rock salt yttrium monoselenide (Fm-3m) was studied in PET-OMAD-S (machine-learned potential), where its atomic volume equals 23 Å³ per atom. In the lab, it shows a volume of 23.19 Å³/atom (diffraction).

MoP (P-6m2) was studied in SevenNet-0 (machine-learned potential), where its atomic volume equals 15 Å³ per atom. Experiment gives it a volume of 14.35 Å³/atom (diffraction).

Within PET-MAD-S 1.6 (machine-learned potential), ordered Hf0.25Ti0.75N (P4/mmm) is found to have an atomic volume of 10 Å³ per atom.

Within PET-MAD-S 1.6 (machine-learned potential), aurous sulfide (Pn-3m) is found to have an atomic volume of 25 Å³ per atom. As measured, it has a volume of 21.09 Å³/atom (diffraction).